- MnOsAl (P4/nmm): PBEsol+SOC density of states within about 0.2 eV of the Fermi level 0.884 states/eV per atom
- Zr2VZn (P4/mmm): rSCAN density of states within about 0.2 eV of the Fermi level 1.346 states/eV per atom, mean Fermi velocity 2.774 10⁵ m/s
- ScSeCl (Pmmn): r²SCAN+rVV10+SOC (remark: doubtful) hole mass (harmonic mean over directions) 0.547 m_e
- YTi2InC (P4/mmm): PBEsol bulk modulus 124 GPa
- HfSiCSn (P3m1): r2SCAN lowest optical phonon at the zone centre (negative if imaginary) 26.12 cm⁻¹
- Au4Ag2ZnCd (I4/mmm): PET-MAD-S 1.6 (machine-learned potential) elastic Debye temperature 152.7 K
- BaSrAl4S4Se4 (C222): LDA formation energy -1.43 eV per atom
- BaSn3Te4 (Pm-3m): PBEsol shear modulus (Hill average) 20.90 GPa, Young's modulus (Hill average) 53.88 GPa, highest zone-centre vibration of the computed cell 161.7 cm⁻¹, Poisson's ratio (Hill average) 0.289, longitudinal speed of sound in a polycrystal 3.397 km/s, transverse speed of sound in a polycrystal 1.850 km/s
- Sb2SSe2 (C2/m): LDA (remark: doubtful) hole mass (harmonic mean over directions) 0.291 m_e
- HfPtSSe3 (P3m1), 1.5 GPa: HSE06+D3(BJ) computed smallest direct gap 1.547 eV
- TaPt3 (Pm-3m): HSE12 volume 15.5 Å³ per atom [measured: TaPt3 (Pmmn): volume 15.39 Å³/atom (diffraction)]
- titanium orthosilicate (Cmmm): LDA lowest optical phonon at the zone centre (negative if imaginary) 118.7 cm⁻¹
- In4P3As (P3m1), +0.8% uniaxial strain along [0001]: DD-RSH-CAM computed band gap 1.00 eV
- Ba3Al2Zn (P4/mmm): PET-OMAD-S (machine-learned potential) formation energy -0.05 eV per atom
- PdMn7 (Fm-3m), biaxial ε∥ = -3%, (001) plane: PBEsol (remark: doubtful) density 9.418 g/cm³, mean distance to the nearest neighbour 2.420 Å, shortest distance from Pd to its first shell of neighbours 2.420 Å, longest distance from Pd to its first shell of neighbours 2.518 Å, strain normal to the (001) plane 4.712 %
- Zr5Al (Cmmm): PET-OMat-S (machine-learned potential) lowest optical phonon at the zone centre (negative if imaginary) 100.3 cm⁻¹
- TiIrCoAl (F-43m): PET-OMat-S (machine-learned potential) volume 13.6 Å³ per atom
- Ca2O2BrCl (C2/m): rVV10 (remark: doubtful) hole mass (harmonic mean over directions) 2.464 m_e
- ZrCdIn2 (P4/mmm): TM (remark: doubtful) mean Fermi velocity 7.394 10⁵ m/s
- Sr5Al (R32): MACE-MPA-0 (machine-learned potential) lowest optical phonon at the zone centre (negative if imaginary) -27.01 cm⁻¹
- InAg2Bi (Pm), at 8 GPa: PET-OMat-S (machine-learned potential) (remark: doubtful: it relaxed to a cell whose proportions differ from the given one's by over 8%) volume 21.4 Å³ per atom
- η-AuSn4 (Ccce), (010)-plane biaxial strain: +1.6%, cell clamped out of plane: r²SCAN+SOC density of states within about 0.2 eV of the Fermi level 0.432 states/eV per atom, energy relative to the unstrained cell 5.421 meV/atom, mean in-plane stress, positive in tension 1.965 GPa
- L21 ZrPd2Al, biaxial ε∥ = +1%, (001) plane: HSE06 volume 16.6 Å³ per atom
- LaAlSeS (Pm), biaxial ε∥ = -0.8%, (001) plane: PBEsol volume 22.6 Å³ per atom
- TiPdNiAu (I-4m2): HSE06 volume 14.3 Å³ per atom
- Li2RuIn (F-43m): HSE06 volume 15.2 Å³ per atom
- RbTlCuAuI4 (C2), -0.5% [100] uniaxial strain: PBEsol (remark: without LO-TO splitting) highest zone-center phonon frequency 248 cm⁻¹
- hexagonal Ni3Sn, biaxial ε∥ = +1.6%, (10-10) plane: PBEsol volume 12.7 Å³ per atom [measured: unstrained Ni3Sn (P63/mmc): volume 12.89 Å³/atom (diffraction)]
- BaSrCa2O8 (C2/m): SevenNet-l3i5 (machine-learned potential) (remark: doubtful: it relaxed to a cell whose proportions differ from the given one's by over 8%) shear modulus (Hill average) 25.93 GPa, Young's modulus (Hill average) 69.19 GPa, highest zone-centre vibration of the computed cell 902.5 cm⁻¹, Poisson's ratio (Hill average) 0.334, longitudinal speed of sound in a polycrystal 5.088 km/s, transverse speed of sound in a polycrystal 2.539 km/s
- Sc6Bi2SbS3 (C2/m), -0.8% [010] uniaxial strain: PBEsol (remark: without LO-TO splitting) highest zone-center phonon frequency 316 cm⁻¹
- LaRuGe (P4/nmm): r2SCAN volume 22.2 Å³ per atom
- Au3Cu5 (Cmmm): r2SCAN (remark: without LO-TO splitting) highest zone-center phonon frequency 205 cm⁻¹